DFT results

## LaInSeS (space group Pm)
r2SCAN+D3(BJ) results
atomic volume: 25.2 Å^3/atom

## diyttrium carbide electride, (0001)-plane biaxial strain: +0.8%
HSE results
atomic volume: 23.4 Å^3/atom
experiment: unstrained Y2C (R-3m): volume 22.71 Å³/atom (diffraction)

## ordered Cs0.5Rb0.5GaS2 (space group C2, #5)
PET-OMAD-S (machine-learned potential) results
atomic volume: 29.2 Å^3/atom

## TaNiSi (space group F-43m, #216), pressurized to 15 GPa
HSE results
atomic volume: 13.9 Å^3/atom

## GaAlNAs (space group Pmn2_1, #31)
PBEsol+D4 results
atomic volume: 15.7 Å^3/atom

## ordered CoPSe0.25S0.75 (space group R3, #146), (10-10)-plane biaxial strain: +2.4%
r²SCAN results
atomic volume: 14.0 Å^3/atom

## MgHg3RhNi (space group C2/m, #12), pressurized to 8 GPa
GGA-PBEsol results
atomic volume: 18.3 Å^3/atom

## WAl (space group P4/mmm, #123)
r²SCAN results
atomic volume: 15.3 Å^3/atom

## ScAgGa (space group Imm2, #44)
HSE03 results
atomic volume: 18.8 Å^3/atom

## PbZnSSe (space group P3m1, #156)
PET-OMAD-S (machine-learned potential) results
atomic volume: 24.8 Å^3/atom

## BaPtGa2 (space group R-3m)
r²SCAN results
atomic volume: 24.1 Å^3/atom

## Sr4As2O (space group I4mm, #107)
SevenNet-l3i5 (machine-learned potential) results
atomic volume: 28.2 Å^3/atom

## SrCa3Ge4 (space group Cm)
GGA-PBEsol results
atomic volume: 25.0 Å^3/atom

## NaScO2 (space group I-42d, #122)
GGA-PBEsol results
atomic volume: 15.1 Å^3/atom
experiment: NaScO2 (R-3m): volume 11.77 Å³/atom (diffraction)

## W2B3 (space group Imm2)
SevenNet-l3i5 (machine-learned potential) results
atomic volume: 9.9 Å^3/atom

## MgGa2S3Se (space group P1, #1)
r2SCANh results
atomic volume: 23.0 Å^3/atom